DFT results

GaAl7CaBa [P2, monoclinic] (+2% biaxial strain in the (010) plane) was studied in PBE, where its volume per atom equals 23 Å^3/atom.
rutile-type VF2 was studied in HSE06, where its largest single-site spin moment (m_max) equals 2.732 μ_B.
pilsenite (Bi4Te3) was studied in PBE+D3(BJ), where its volume per atom equals 34 Å^3/atom. Experimentally, it has a volume of 34.22 Å³/atom (diffraction).
Within HSE06@PBE, BiSb3Se4Te2 [Pm, monoclinic] (+0.8% biaxial strain in the (001) plane) is found to have a calculated minimum direct energy gap of 0.574 eV.